Calculated properties

PBEsol gives VMoN2 in P-6m2, #187 (using the NbVN2 cell parameters) a resistivity from phonons at 300 K (in the basal plane) of 10.64 μΩ cm, a resistivity from phonons at 300 K (along c) of 182.6 μΩ cm, an electron-phonon coupling constant λ of 0.280 and an electrons' mean free path at 300 K of 8.264 nm.

r2SCAN gives Be in P63/mmc (-1.2% uniaxial strain along [0001]) a resistivity from phonons at 300 K (in the basal plane) of 2.804 μΩ cm, a resistivity from phonons at 300 K (along c) of 3.690 μΩ cm, an electron-phonon coupling constant λ of 0.172 and an electrons' mean free path at 300 K of 67.55 nm. When unstrained Be (P63/mmc) is measured, the resistivity is 3.67 μΩ cm (single crystal, in the basal plane, 300 K, residual resistivity ratio 15.5) and the electron–phonon coupling constant is 0.24 (empirical value). When unstrained Be (hexagonal, P63/mmc) is measured, the resistivity is 3.58 μΩ cm (single crystal, along c, 273 K).

PBEsol gives CoNiSi4 in P4/mmm a resistivity from phonons at 300 K (in the basal plane) of 6.613 μΩ cm, a resistivity from phonons at 300 K (along c) of 7.910 μΩ cm, an electron-phonon coupling constant λ of 0.217 and an electrons' mean free path at 300 K of 21.88 nm.

PBEsol gives Al2CaSi2 in P-3m1, #164 a resistivity from phonons at 300 K (in the basal plane) of 31.77 μΩ cm, a resistivity from phonons at 300 K (along c) of 61.01 μΩ cm, an electron-phonon coupling constant λ of 0.199 and an electrons' mean free path at 300 K of 14.98 nm.

PBEsol gives palladium (under biaxial strain of +2.25% in the (001) plane) a resistivity from phonons at 300 K (in the basal plane) of 8.327 μΩ cm, a resistivity from phonons at 300 K (along c) of 8.945 μΩ cm, an electron-phonon coupling constant λ of 0.371 and an electrons' mean free path at 300 K of 7.228 nm. Experimentally, unstrained Pd (Fm-3m) has a resistivity of 10.73 μΩ cm (polycrystal, 298 K). Experimentally, unstrained Pd (fcc, Fm-3m) has a resistivity of 10.8 μΩ cm (273 K).

r2SCAN gives titanium nitride (uniaxial strain ∥ [001]: +3.6%, transverse dimensions constant) a resistivity from phonons at 300 K (in the basal plane) of 19.25 μΩ cm, a resistivity from phonons at 300 K (along c) of 33.75 μΩ cm, an electron-phonon coupling constant λ of 0.978 and an electrons' mean free path at 300 K of 2.900 nm. When unstrained TiN (Fm-3m) is measured, the resistivity is 25 μΩ cm (bulk). When unstrained TiN (fcc, Fm-3m) is measured, the resistivity is 21.7 μΩ cm (293 K).

r2SCAN predicts that cubic titanium carbide (uniaxially strained by -1% along [111]) has a resistivity from phonons at 300 K (in the basal plane) of 11.88 μΩ cm, a resistivity from phonons at 300 K (along c) of 11.09 μΩ cm, an electron-phonon coupling constant λ of 0.205 and an electrons' mean free path at 300 K of 23.27 nm. Experimentally, unstrained TiC (Fm-3m) has a resistivity of 60 μΩ cm (298 K) and a resistivity of 68 μΩ cm (295 K, handbook value).

PBEsol predicts that TaSi2C3 in P3m1, #156 (remark: doubtful) has a resistivity from phonons at 300 K (in the basal plane) of 178.2 μΩ cm, a resistivity from phonons at 300 K (along c) of 116.7 μΩ cm, an electron-phonon coupling constant λ of 0.975 and an electrons' mean free path at 300 K of 1.360 nm.

r2SCAN gives hcp magnesium in P6_3/mmc, #194 (under biaxial strain of +1.5% in the (0001) plane) a resistivity from phonons at 300 K (in the basal plane) of 4.519 μΩ cm, a resistivity from phonons at 300 K (along c) of 4.155 μΩ cm, an electron-phonon coupling constant λ of 0.242 and an electrons' mean free path at 300 K of 25.64 nm. Experiment gives unstrained Mg (P63/mmc) an electron–phonon coupling constant of 0.28 (point-contact (transport-like) lambda, free-electron model, point-contact spectroscopy). Experiment gives unstrained Mg (hcp, P63/mmc) a resistivity of 4.48 μΩ cm (in the basal plane, 298 K) and a resistivity of 3.85 μΩ cm (single crystal, along c, 293 K).

PBEsol predicts that epsilon-dititanium nitride in P4_2/mnm, #136 has a resistivity from phonons at 300 K (in the basal plane) of 32.26 μΩ cm, a resistivity from phonons at 300 K (along c) of 12.38 μΩ cm, an electron-phonon coupling constant λ of 0.317 and an electrons' mean free path at 300 K of 6.363 nm.

PBEsol gives Nb2AlC MAX phase in P63/mmc a resistivity from phonons at 300 K (in the basal plane) of 12.04 μΩ cm, a resistivity from phonons at 300 K (along c) of 56.41 μΩ cm, an electron-phonon coupling constant λ of 0.357 and an electrons' mean free path at 300 K of 8.883 nm. Measurements on it find a resistivity of 39 μΩ cm (295 K) and a resistivity of 29 μΩ cm (300 K).

PBEsol predicts that AlRu2Ti in P4/mmm, #123 has a resistivity from phonons at 300 K (in the basal plane) of 12.82 μΩ cm, a resistivity from phonons at 300 K (along c) of 7.877 μΩ cm, an electron-phonon coupling constant λ of 0.287 and an electrons' mean free path at 300 K of 10.40 nm.

r2SCAN predicts that ZrHfC in R3m, #160 (using the HfTiC cell parameters) has a resistivity from phonons at 300 K (in the basal plane) of 16.52 μΩ cm, a resistivity from phonons at 300 K (along c) of 22.81 μΩ cm, an electron-phonon coupling constant λ of 0.308 and an electrons' mean free path at 300 K of 8.462 nm.

PBEsol predicts that RuRh in P3m1, #156 (using the RhCu cell parameters) has a resistivity from phonons at 300 K (in the basal plane) of 5.974 μΩ cm, a resistivity from phonons at 300 K (along c) of 9.949 μΩ cm, an electron-phonon coupling constant λ of 0.387 and an electrons' mean free path at 300 K of 8.068 nm.

r2SCAN predicts that WHfC in P3m1, #156 (remark: doubtful) has a resistivity from phonons at 300 K (in the basal plane) of 89.58 μΩ cm, a resistivity from phonons at 300 K (along c) of 89.35 μΩ cm, an electron-phonon coupling constant λ of 0.203 and an electrons' mean free path at 300 K of 6.838 nm.

r2SCAN predicts that MoRu3 in P-6m2 has a resistivity from phonons at 300 K (in the basal plane) of 16.19 μΩ cm, a resistivity from phonons at 300 K (along c) of 22.77 μΩ cm, an electron-phonon coupling constant λ of 0.817 and an electrons' mean free path at 300 K of 4.018 nm.

r2SCAN predicts that WTa2 in P-3m1 has a resistivity from phonons at 300 K (in the basal plane) of 13.23 μΩ cm, a resistivity from phonons at 300 K (along c) of 14.24 μΩ cm, an electron-phonon coupling constant λ of 0.613 and an electrons' mean free path at 300 K of 5.762 nm.

PBEsol gives nickel disilicide in Fm-3m, #225 (uniaxial strain ∥ [001]: -2.25%, transverse dimensions constant) a resistivity from phonons at 300 K (in the basal plane) of 10.85 μΩ cm, a resistivity from phonons at 300 K (along c) of 11.68 μΩ cm, an electron-phonon coupling constant λ of 0.263 and an electrons' mean free path at 300 K of 13.87 nm. As measured, unstrained NiSi2 (Fm-3m) has a resistivity of 50 μΩ cm (295 K).

r2SCAN predicts that Li3Ga2 in R-3m has a resistivity from phonons at 300 K (in the basal plane) of 11.31 μΩ cm, a resistivity from phonons at 300 K (along c) of 15.34 μΩ cm, an electron-phonon coupling constant λ of 0.368 and an electrons' mean free path at 300 K of 12.84 nm.

r2SCAN predicts that body-centered cubic lithium metal (under biaxial strain of -3% in the (001) plane) has a resistivity from phonons at 300 K (in the basal plane) of 10.23 μΩ cm, a resistivity from phonons at 300 K (along c) of 9.409 μΩ cm, an electron-phonon coupling constant λ of 0.441 and an electrons' mean free path at 300 K of 12.38 nm. Experimentally, unstrained Li (Im-3m) has a resistivity of 8.55 μΩ cm (273 K, conductivity) and a resistivity of 8.5 μΩ cm (273 K, ideal part, residual resistivity excluded). Experimentally, unstrained Li (phase not stated) has an electron–phonon coupling constant of 0.45 (point-contact (transport-like) lambda, free-electron model, point-contact spectroscopy).

PBEsol predicts that TaAl3 in I4/mmm (on the lattice of HfAl3) (remark: doubtful) has a resistivity from phonons at 300 K (in the basal plane) of 34.73 μΩ cm, a resistivity from phonons at 300 K (along c) of 30.28 μΩ cm, an electron-phonon coupling constant λ of 0.157 and an electrons' mean free path at 300 K of 19.27 nm. In the lab, unstrained TaAl3 (I4/mmm) shows a resistivity of 141.9 μΩ cm.

r2SCAN gives hcp yttrium a resistivity from phonons at 300 K (in the basal plane) of 90.01 μΩ cm, a resistivity from phonons at 300 K (along c) of 36.78 μΩ cm, an electron-phonon coupling constant λ of 0.713 and an electrons' mean free path at 300 K of 1.975 nm. In experiments on it, the resistivity is 72.5 μΩ cm (in the basal plane, 295 K, handbook value), the resistivity is 34.6 μΩ cm (hexagonal, single crystal, along c, 298 K) and the electron–phonon coupling constant is 0.3 (α).

PBEsol predicts that rock-salt niobium monocarbide (under biaxial strain of -0.8% in the (001) plane) has a resistivity from phonons at 300 K (in the basal plane) of 16.09 μΩ cm, a resistivity from phonons at 300 K (along c) of 18.46 μΩ cm, an electron-phonon coupling constant λ of 0.777 and an electrons' mean free path at 300 K of 4.344 nm. As measured, unstrained NbC (Fm-3m) has a resistivity of 35 μΩ cm (298 K) and an electron–phonon coupling constant of 0.61. As measured, unstrained NbC (cubic, Fm-3m) has a resistivity of 51.1 μΩ cm.

PBEsol gives WMo3 in P4/mmm a resistivity from phonons at 300 K (in the basal plane) of 6.044 μΩ cm, a resistivity from phonons at 300 K (along c) of 6.503 μΩ cm, an electron-phonon coupling constant λ of 0.382 and an electrons' mean free path at 300 K of 12.37 nm.

PBEsol gives Cu2AgRh in P4/mmm, #123 (remark: doubtful: the k-mesh, or the interpolation on it, may be too coarse) a resistivity from phonons at 300 K (in the basal plane) of 8.541 μΩ cm, a resistivity from phonons at 300 K (along c) of 11.13 μΩ cm, an electron-phonon coupling constant λ of 0.325 and an electrons' mean free path at 300 K of 9.532 nm.

PBEsol predicts that In2NAs in R3m, #160 (remark: doubtful) has a resistivity from phonons at 300 K (in the basal plane) of 57.55 μΩ cm, a resistivity from phonons at 300 K (along c) of 118.1 μΩ cm, an electron-phonon coupling constant λ of 0.302 and an electrons' mean free path at 300 K of 9.078 nm.

PBEsol gives D022 niobium trialuminide (remark: doubtful) a resistivity from phonons at 300 K (in the basal plane) of 22.30 μΩ cm, a resistivity from phonons at 300 K (along c) of 19.33 μΩ cm, an electron-phonon coupling constant λ of 0.066 and an electrons' mean free path at 300 K of 43.73 nm.

PBEsol predicts that Ti2CSn MAX phase has a resistivity from phonons at 300 K (in the basal plane) of 10.94 μΩ cm, a resistivity from phonons at 300 K (along c) of 24.14 μΩ cm, an electron-phonon coupling constant λ of 0.245 and an electrons' mean free path at 300 K of 10.64 nm.

PBEsol gives AlTi2C MAX phase (under biaxial strain of +1% in the (0001) plane) a resistivity from phonons at 300 K (in the basal plane) of 8.733 μΩ cm, a resistivity from phonons at 300 K (along c) of 33.69 μΩ cm, an electron-phonon coupling constant λ of 0.155 and an electrons' mean free path at 300 K of 15.47 nm. When unstrained AlTi2C (P63/mmc) is measured, the resistivity is 36 μΩ cm (295 K) and the resistivity is 22.7 μΩ cm (ceramic).

PBEsol gives VMoC2 in P-3m1, #164 a resistivity from phonons at 300 K (in the basal plane) of 34.03 μΩ cm, a resistivity from phonons at 300 K (along c) of 34.04 μΩ cm, an electron-phonon coupling constant λ of 0.830 and an electrons' mean free path at 300 K of 2.415 nm.

PBEsol gives In4Ba in I4/mmm, #139 (remark: doubtful: the k-mesh, or the interpolation on it, may be too coarse) a resistivity from phonons at 300 K (in the basal plane) of 24.61 μΩ cm, a resistivity from phonons at 300 K (along c) of 55.45 μΩ cm, an electron-phonon coupling constant λ of 0.344 and an electrons' mean free path at 300 K of 10.60 nm.

PBEsol predicts that aluminum (+1.6% (111) biaxial strain, out-of-plane dimension fixed) has a resistivity from phonons at 300 K (in the basal plane) of 2.588 μΩ cm, a resistivity from phonons at 300 K (along c) of 2.689 μΩ cm, an electron-phonon coupling constant λ of 0.456 and an electrons' mean free path at 300 K of 20.32 nm. As measured, unstrained Al (Fm-3m) has a resistivity of 2.6 μΩ cm (bulk) and an electron–phonon coupling constant of 0.38 (by McMillan's formula). As measured, unstrained Al (fcc, Fm-3m) has a resistivity of 2.7 μΩ cm (bulk).